crystal  space group  observed  functional  result
K2MnV4O12  #14  -  r2SCAN+U  μ_0M_s 0.19 T
K2MgCrF6  #139  -  r2SCAN+U  μ_0M_s 0.34 T
Li4Co3Fe(PO4)4  #6  -  r2SCAN+U  μ_0M_s 0.041 T
FeCo4Al3  P4/mmm  -  r2SCAN  μ_0M_s 0.70 T; spin polarization P at the Fermi energy 45 %
LaCoP  #109  -  r2SCAN  μ_0M_s 0.20 T; spin polarization P at the Fermi energy -74 %
RhPd8Ag2  C2/m  -  r2SCAN  μ_0M_s 0.28 T; spin polarization P at the Fermi energy -66 %
Sr6ZnGa2  Immm  -  r2SCAN  μ_0M_s 0.007 T; spin polarization P at the Fermi energy 3 %
T-phase Mg3Mn2Al18  -  -  r2SCAN  μ_0M_s 0.12 T; spin polarization P at the Fermi energy -1 %
Co7Rh  P-6m2  -  r2SCAN  μ_0M_s 1.75 T; spin polarization P at the Fermi energy -65 %
Tl2U2TiS6  #12  -  r2SCAN+rVV10  μ_0M_s 0.24 T; spin polarization P at the Fermi energy 100 %
MgInUCl6  #163  -  r2SCAN+U  μ_0M_s 0.12 T
Rb3VOF5  #107  -  r2SCAN+U  μ_0M_s 0.063 T
D019 Co3Pt  #194  saturation magnetisation 1.382 T (hexagonal)  r2SCAN  μ_0M_s 1.47 T; spin polarization P at the Fermi energy -43 %
Y5Cu2Zn  #140  -  r2SCAN  μ_0M_s 0.039 T; spin polarization P at the Fermi energy 7 %
EuThTe6  #38  -  r2SCAN+rVV10  μ_0M_s 0.30 T; spin polarization P at the Fermi energy 64 %
Mn2Cu3Au4  C2/m  -  r2SCAN  μ_0M_s 0.75 T; spin polarization P at the Fermi energy -2 %
La4AlSbN  #63  -  r2SCAN+rVV10  μ_0M_s 0.035 T; spin polarization P at the Fermi energy 11 %
Ba2FePtO6  R-3m  -  r2SCAN+U  μ_0M_s 0.085 T; spin polarization P at the Fermi energy -97 %
Rb3LiHg2F9  #164  -  r2SCAN  μ_0M_s 0.048 T; spin polarization P at the Fermi energy -99 %
pyrochlore Yb2Mn2O7  -  saturation moment per atom 0.8364 μB (powder, SQUID saturation magnetisation at 5 K)  r2SCAN+U  μ_0M_s 0.79 T
La6GaSn  #123  -  r2SCAN  μ_0M_s 0.052 T; spin polarization P at the Fermi energy 2 %
Ba4Mg3In2  C2/m  -  r2SCAN  μ_0M_s 0.017 T; spin polarization P at the Fermi energy -3 %
Fe2Pd8Al  #12  -  r2SCAN  μ_0M_s 0.61 T; spin polarization P at the Fermi energy -39 %
UMo6S8  #148  -  r2SCAN  μ_0M_s 0.092 T; spin polarization P at the Fermi energy 48 %
HfCrFeAl  #216  -  r2SCAN  μ_0M_s 0.59 T
RhPd6Cu  #123  -  r2SCAN  μ_0M_s 0.34 T; spin polarization P at the Fermi energy -54 %
NbS2  #187  -  r2SCAN+rVV10  μ_0M_s 0.16 T; spin polarization P at the Fermi energy -72 %
SrY3  #187  -  r2SCAN  μ_0M_s 0.009 T; spin polarization P at the Fermi energy -35 %
Cu3Cr4S8  #160  -  r2SCAN  μ_0M_s 0.50 T; spin polarization P at the Fermi energy 85 %
Fe4Zn9  #217  -  r2SCAN  μ_0M_s 0.69 T; spin polarization P at the Fermi energy -8 %
C12H12Ag2CoN8  #114  -  r2SCAN+rVV10  μ_0M_s 0.092 T
Ca5V3O12(O2)  #176  -  r2SCAN  μ_0M_s 0.040 T; spin polarization P at the Fermi energy -100 %